{"formula": "orthorhombic Cd₂SeSO₈", "sg": "Amm2", "case": "-1.6% isotropic strain within the (001) plane", "xc": "GGA-PBE", "volume per atom [Å^3/atom]": 14.3}
{"formula": "Ni2GaSb", "sg": "Pmn21", "case": "+2.4% biaxial strain in the (001) plane", "xc": "PET-MAD-S 1.6 (machine-learned potential)", "volume per atom [Å^3/atom]": 14.9}
{"formula": "NiAuIn2", "sg": "C2/m", "xc": "GGA-PBEsol", "volume per atom [Å^3/atom]": 19.4}
{"formula": "rhombohedral InLuO₃", "sg": "R-3c", "xc": "r²SCAN", "volume per atom [Å^3/atom]": 13.8}
{"formula": "rhombohedral Co₃PtGeSi₃", "sg": "R3", "xc": "GGA-PBEsol", "volume per atom [Å^3/atom]": 11.8}
{"formula": "rhombohedral Ge₂SeTe", "sg": "R-3m", "xc": "MACE-MPA-0 (machine-learned potential)", "volume per atom [Å^3/atom]": 24.7}
{"formula": "hexagonal Fe₃GeS₄O", "sg": "P-6m2", "xc": "GGA-PBE", "volume per atom [Å^3/atom]": 17.0}
{"formula": "monoclinic CoZrHfP", "sg": "P2₁/m", "xc": "PW91", "volume per atom [Å^3/atom]": 16.5}
{"formula": "hexagonal NbTaN₂", "sg": "P-6m2", "xc": "GGA-PBEsol", "volume per atom [Å^3/atom]": 10.6}
{"formula": "S", "sg": "P3121", "xc": "SevenNet-l3i5 (machine-learned potential)", "volume per atom [Å^3/atom]": 31.6, "expt.": "S (Fddd): volume 25.52 Å³/atom (diffraction)"}
{"formula": "trigonal SiNb₂N₃", "sg": "P-3m1", "case": "-3.6% isotropic strain within the (0001) plane", "xc": "GGA-PBE", "volume per atom [Å^3/atom]": 9.3}
{"formula": "orthorhombic Ti₂NbHfO₈", "sg": "Cmm2", "case": "-2% strain applied along the [100] axis", "xc": "GGA-PBEsol", "volume per atom [Å^3/atom]": 11.1}
{"formula": "monoclinic ScInSi₂O₇", "sg": "C2", "xc": "SevenNet-l3i5 (machine-learned potential)", "volume per atom [Å^3/atom]": 12.1}
{"formula": "monoclinic CuCrO₂ (cuprous chromite)", "sg": "C2/m", "xc": "GGA-PBEsol", "volume per atom [Å^3/atom]": 10.5, "expt.": "CuCrO2 (R-3m): volume 10.91 Å³/atom (diffraction)"}
{"formula": "rhombohedral Cd₂SeTe", "sg": "R-3m", "xc": "SevenNet-0 (machine-learned potential)", "volume per atom [Å^3/atom]": 26.4}
{"formula": "monoclinic Al₇InP₅As₃", "sg": "Cm", "xc": "vdW-DF-C09", "volume per atom [Å^3/atom]": 22.4}